Task: estimate the HSE06 result for Ni4PtMn (Cmmm) (uniaxially strained by +1.5% along [100], zero transverse strain).
Answer: D(E) averaged from about 0.2 eV below to about 0.2 eV above EF 0.304 states/eV per atom, spin polarization near EF -31.13 %, highest spin magnetic moment among all atomic sites 4.194 μB, energy difference ΔE with respect to the unstrained lattice 1.817 meV/atom and tension-positive uniaxial stress 2.830 GPa

Q: What does rigid-ion Morse (force field) give for 2H-AlCuO2 (P63/mmc) (-1% biaxial strain parallel to (11-20))?
A: The atomic volume is 9.7 Å^3/atom.
Experiment gives unstrained AlCuO2 (P63/mmc) a volume of 9.99 Å³/atom (diffraction).

Task: estimate the HSE06 result for BeRb2Cs2AsP (R3m).
Answer: incompressibility 15 GPa

Q: What does TASK give for GaSb3STe5 (R3m)?
A: The theoretical energy band gap is 0.00 eV.

Q: What does LDA (VWN) give for V5Ge (Cmmm) (on the lattice of Nb5Ge)?
A: The theoretical energy band gap is 0.00 eV.

Task: estimate the r²SCAN result for Zn2Ni3Mo (P4/mmm) (remark: without LO-TO splitting).
Answer: maximum zone-center phonon frequency (no LO-TO splitting) 265 cm⁻¹

Task: estimate the HSE06 result for MgCs2H4 (I4/mmm) (remark: without LO-TO splitting).
Answer: maximum zone-center phonon frequency (no LO-TO splitting) 1038 cm⁻¹

Task: estimate the HSE06 result for Ba2GaVO6 (Fm-3m) (on the lattice of Ba2GaTaO6).
Answer: theoretical energy band gap 2.70 eV

Q: What does PBEsol give for NiCuRu2 (Pmm2) (in the Ru2PtNi lattice)?
A: The D(E) averaged from about 0.2 eV below to about 0.2 eV above EF is 1.004 states/eV per atom, the average band velocity magnitude at EF is 3.240 10⁵ m/s, the direction-averaged ωp is 5.275 eV and the direction-averaged resistivity scaling figure of merit (ρ0λ) is 7.035 10⁻¹⁶ Ω m².

Task: estimate the LDA result for NiRuSc2 (P4/mmm).
Answer: atomic volume 15.0 Å^3/atom

Q: What does PBEsol give for Al3GaHf2 (R-3m)?
A: The basal-plane ρλ is 36.25 10⁻¹⁶ Ω m², the (ρλ)_c is 32.93 10⁻¹⁶ Ω m², the polycrystalline Poisson's ratio ν (Hill average) is 0.196, the polycrystalline longitudinal sound velocity is 5.484 km/s, the transverse elastic wave velocity in the polycrystal is 3.372 km/s and the θD from the mean sound velocity is 433.4 K.

Q: What does r²SCAN give for ThNF (R-3m) (+2.25% biaxial strain parallel to (0001))?
A: The minimum optical phonon frequency ω_min at the Γ point (imaginary modes negative) is 96.06 cm⁻¹.